Simulation summary

A C atom (in C2H6N; bonded to 3 H and N; one of 2 alike) of the adsorbed product of the step Hf(NMe2)4 → Hf(NMe2)3* + NMe2* on uncovered (111) face of rhodium (surface coverage 1.01 nm⁻²) was studied in PBEsol ΔSCF on r²SCAN+rVV10 geometries (remark: its lab check passed, but had no case like this; the product may have lower forms), where its core-level C 1s binding energy (from the Fermi level, calibrated to one measured line) equals 285.10 eV. Within DFT (r2SCAN), an O atom (neighbours Zn at 1.90 Å (which has 3 O), Zn at 2.03 Å (4 O), In at 2.15 Å (3 O), Zn at 2.19 Å (5 O); 2.53 Å from the defect) at an O vacancy (charge +1; the missing O was bonded to 1 In and 3 Zn; nearest metals In at 1.6 Å, Zn at 1.9 Å, Zn at 2.3 Å, Zn at 2.4 Å and Ga at 3.6 Å) in amorphous InGaZnO4 (cooled at 270 K/ps) (remark: a learned potential made the glass; this form is never the stable one in HSE06) is found to have a net s spin on the atom (in its PAW sphere) of 0.005 electrons and a net p spin on the atom (in its PAW sphere) of 0.081 electrons. Within DD-PBE0 on HSE06 geometries, a nearest-neighbor N_{C}–Fᵢ pair in 4H-carborundum (4H polytype, charge +1, spin 1/2, on the quasi-cubic site of C, about Cs symmetry, nucleus: Si with 4 C at 1.87 to 1.91 Å, 2.44 Å from the atom with the most spin) (remark: this charge is never the stable one; the isotropic part lacks core polarization) is found to have an isotropic ²⁹Si hyperfine coupling a of -20.8 MHz and an axial ²⁹Si hyperfine coupling b (A∥ = a + 2b) of -0.21 MHz. One impact of a neutral 25 eV H atom on clean monoclinic HfO₂(-111) surface (incident along the normal, on a line that passes 0.80 Å from O 1.2 Å below the top and 1.59 Å from Hf 1.2 Å below the top, slab at 0 K, at the moment of the greatest force on the projectile) was studied in r²SCAN+rVV10 on r²SCAN geometries (remark: not checked against measurements; one trajectory, not a mean), where its potential energy (relative to the slab at rest and the projectile far away) equals 8.69 eV. Within DFT (PBEsol), Ca2 Ge1 Pd3 in R-3m is found to have a lattice constant a of 5.5655 Å and a lattice constant c of 12.2344 Å. As measured, Ca2 Ge1 Pd3 (R-3m) has a = 5.619, c = 12.167 Å (single crystal, single-crystal X-ray diffraction). Within optB88-vdW//rev-vdW-DF2, the reaction RhCl(PF3)2* + AlH3* → Rh(PF3)2* + AlH3Cl* on Al/Rh-terminated RhAl(110) (remark: this method puts whole depositions too far uphill) is found to have a reaction energy (each species adsorbed separately) of -1.14 eV. Within r²SCAN-D4//ωB97M-V, the gas-phase reaction Mo(NtBu)2(Me-amd)2 + NH3 → Mo(NtBu)2(NH2)(Me-amd) + HMe-amd (Me-amd: N,N'-dimethylacetamidinato) (remark: not checked against measurements; the saddle lies below the separated products; the barrier from the reactants' complex may be much higher) is found to have an activation enthalpy at 298 K (one step, from separated reactants) of 10.6 kJ/mol. Within ωB97M-V//PBE0-D3(BJ), the gas-phase reaction AsI3 + NH3 → AsI2(NH2) + HI (remark: not checked against measurements; the saddle lies below the separated products; the barrier from the reactants' complex may be much higher) is found to have an activation enthalpy at 298 K (one step, from separated reactants) of 55.2 kJ/mol, a Gibbs energy of activation at 298 K and 1 bar (one step, from separated reactants) of 96 kJ/mol, a Gibbs energy of activation at 500 K and 1 bar (one step, from separated reactants) of 125 kJ/mol and a Gibbs energy of activation at 700 K and 1 bar (one step, from separated reactants) of 152 kJ/mol. atomic Si adsorbed on Co/Si-terminated CoSi(100) precovered with 14.1 Si per nm² (1.56 nm² surface supercell) was studied in optB88-vdW//rev-vdW-DF2 (remark: the same calculation in rev-vdW-DF2 missed its lab check on clean surfaces; an adsorbed state may be short-lived), where its formation energy (against SiH4(g) and H2(g)) equals 0.06 eV. Within r²SCAN+rVV10, monolayer In₂Se₃ with the α-In₂Se₃-type structure (with +1% biaxial strain applied, after relaxing an initially polar structure, 4-fold metal sites below 6-fold metal sites) (remark: not checked against measurements) is found to have a shortest In-Se distance (In with 4 neighbors) of 2.51 Å, a longest In-Se distance (In with 4 neighbors) of 2.65 Å, a shortest In-Se distance (In with 6 neighbors) of 2.68 Å and a longest In-Se distance (In with 6 neighbors) of 2.89 Å. Within rev-vdW-DF2, the reaction Ru(dmpd)2(g) + 28 N2O(g) → Ru(s) + 14 CO2(g) + 11 H2(g) + 28 N2(g) (dmpd: 2,4-dimethylpentadienyl) (remark: this method missed its lab check, putting depositions too far uphill) is found to have an electronic reaction energy of -61.93 eV, a reaction free energy with each gas at 1 bar (200 °C) of -81.10 eV, a reaction free energy with each gas at 1 bar (300 °C) of -84.42 eV and a reaction free energy with each gas at 1 bar (400 °C) of -87.82 eV. Within RPBE ΔSCF on r²SCAN+rVV10 geometries, a surface W atom (bonded to 10 W, and to Ga and C of the adsorbate; 0.1 Å above the adsorbate-free surface's top heavy atom) beside reacted GaEt3 (split into C4H10Ga (on W) and C2H5 (on W)) on uncovered (110) face of tungsten (surface coverage 0.88 nm⁻²) (remark: its lab check passed, but had no case like this; other products may be lower) is found to have a core-level W 4f7/2 binding energy (from the Fermi level, calibrated to one measured line) of 31.34 eV and a core-level W 4f7/2 binding-energy shift (relative to the substrate's own line) of -0.05 eV. Within BEEF-vdW on rescaled rev-vdW-DF2 geometries, substitutional Cl on the Ta site 3.3 Å below the N-terminated ε-TaN(10-11) surface (remark: the same calculation in rev-vdW-DF2 missed its lab check on pure metals) is found to have a substitution energy (Cl taken from gaseous HCl minus ½ H2, Ta returned to solid Ta) of 6.32 eV. Within RPBE + Boltzmann transport, D022 TaNi₃ in I4/mmm (remark: the same calculation in r2SCAN missed its lab check) is found to have an electron mean free path at 295 K, as ρλ over the phonon-limited resistivity (along a) of 13.7 nm, an electron mean free path at 295 K, as ρλ over the phonon-limited resistivity (along c) of 12.0 nm, a current-weighted electron mean free path at 295 K (along a) of 14.2 nm and a current-weighted electron mean free path at 295 K (along c) of 13.3 nm. The Fᵢ defect in cubic indium monophosphide in F-43m (defect charge of -1) was studied in hybrid DFT (HSE06), where its distance from F to In (the 4 nearest In) equals 2.42 Å, its stretching force constant between F and In (the 4 nearest In) equals 0.3 eV/Å², its distance from F to P (the 6 nearest P) equals 3.04 Å and its stretching force constant between F and P (the 6 nearest P) equals 1.5 eV/Å². the dissociation of aqueous [Ni(C₃H₂O₄)(H₂O)₄] into H⁺ and [Ni(C₃H₂O₄)(OH)(H₂O)₃]⁻ (ligand, in any protonation state: malonate) was studied in r²SCAN-D4/SMD//B3LYP-D4 with 12 explicit outer waters (remark: the same calculation in ωB97M-V/SMD missed its lab check; the method's mean absolute error on like measurements is 2.6 log units), where its pKa at 25 °C equals 7.3. Within DFT (r2SCAN), the Gaᵢ defect in α-quartz silicon(IV) oxide (lowest-energy state along the hop path) (remark: a rival form or path lies close; not checked against measurements) is found to have a lowest principal value of the elastic dipole (positive if it expands the crystal) (charge +3, Fermi level at the valence band top) of -2.5 eV, a middle principal value of the elastic dipole (positive if it expands the crystal) (charge +3, Fermi level at the valence band top) of -0.4 eV and a highest principal value of the elastic dipole (positive if it expands the crystal) (charge +3, Fermi level at the valence band top) of 0.1 eV. the gas-phase ion-pair dissociation e⁻ + RuH₂ → RuH⁺ + H⁻ + e⁻ was studied in PBE0-D3(BJ)//ωB97X-D3(BJ) (remark: not checked against measurements; a ground state's spin is unsure), where its thermochemical threshold energy at 0 K equals 10.19 eV. Within rev-vdW-DF2, *Al(CH₃)ClI → *Al(CH₃)Cl + *I on theta-CuAl₂(001) (Al-terminated) is found to have a Al-I distance in the transition state (breaking bond) of 3.62 Å, a magnitude of the transition state's imaginary frequency (rigid slab) of 25 cm-1, a net Bader charge on the adsorbate in the transition state of -1.23 e and a zero-point correction to the forward barrier of -0.02 eV. Within DFT (r2SCAN), the Vac_{Zr} defect in hafnium zirconate in Pc (total magnetization (μB): 1 for q = -3, 0 for q = -4, metastable minimum for q = -4) (remark: one charge is never the lowest (negative U); such energies were too low in their lab check) is found to have a vertical emission energy if radiative (electron capture at charge -3) of 1.85 eV and a vertical photoionization energy (electron release from charge -4) of 4.21 eV. Substitutional Ca on the Al site at the (111) intrinsic stacking fault in aluminium in Fm-3m was studied in r²SCAN (VASP), where its relaxation volume (far from the fault) equals 17.5 Å³. Within r²SCAN ΔSCF, an O atom (neighbours Ga at 1.90 Å (which has 4 O), Ga at 1.93 Å (5 O), Ga at 1.93 Å (4 O)) in amorphous Ga2O3 (defect-free, quenched sample 2) (remark: not checked against measurements; a learned potential made the glass) is found to have a core-level O 1s binding-energy shift (relative to its element's mean in the defect-free film) of 0.37 eV. CH3CH2CH3 adsorbed on Ir(111) was studied in rev-vdW-DF2, where its C-C bond length within the adsorbate equals 1.52 Å and its C-H bond length within the adsorbate equals 1.14 Å. Within a mean-field microkinetic model on optB88-vdW//rev-vdW-DF2 (worse than guessing on published processes), thermally activated ALD of IrSi using IrCl₃/SiH₃CH₃ cycles on IrSi(011) terminated by silicon (cell edges b < a < c) (doses: 10 Pa for 2 s then 100 Pa for 10 s, with 5 s purges) (remark: this model missed its lab check; growth from the precursor alone may be false; some by-products' volatility is assumed; saturation is unsure, as dense layers rebuild the surface; self-limited growth, off the film's composition, with solid C favoured) is found to have a net Ir growth per cycle (200 °C) of 3.9 atoms/nm² and a net Si growth per cycle (200 °C) of 1.7 atoms/nm².